Calculated properties

Task: estimate the rev-vdW-DF2 result for a two-dimensional (2D) nanosheet of ordered In0.5Ga0.5S.
Answer: calculated direct band gap 2.005 eV

Q: What does DFT-PBEsol give for Pb2ZrRuO6 (space group R3m)?
A: The magnetic moment per atom is 0.20 μB per atom.

Q: What does RPBE+D3 give for a sheet of Bi2Te3 (two layers, parallel, Te over Bi)?
A: The ionization potential is 4.93 eV.

Task: estimate the DFT-PBEsol result for Pb3CdTe2Se2 (space group Cm, #8) (1 + 1 superlattice) (remark: doubtful).
Answer: electron effective mass m* 0.18 m_e

Q: What does DFT (LDA) give for a two-dimensional (2D) nanosheet of ordered InSe0.5S0.5 (two layers, turned 180°, Se over a hollow) (remark: doubtful)?
A: The electron affinity (EA) is 5.22 eV.

Task: estimate the DFT-PBE result for ordered Ga0.5Al0.5P (space group P-4m2, #115).
Answer: V/N 20.9 Å3/atom

Task: estimate the DFT-PBEsol result for ordered Zn0.5Cd0.5CO3 (space group R32, #155) (2 + 2 superlattice) (remark: doubtful).
Answer: harmonic mean of the directional hole effective masses 2.049 m_e

Task: estimate the DFT-PBEsol result for In2SbAs (space group P3m1) (3 + 3 superlattice).
Answer: calculated E_gap 0.00 eV
As measured, InAs0.50Sb0.50 (alloy, zinc blende, F-43m) has a band gap of 0.11 eV (film, 5 K, magneto-infrared transmission).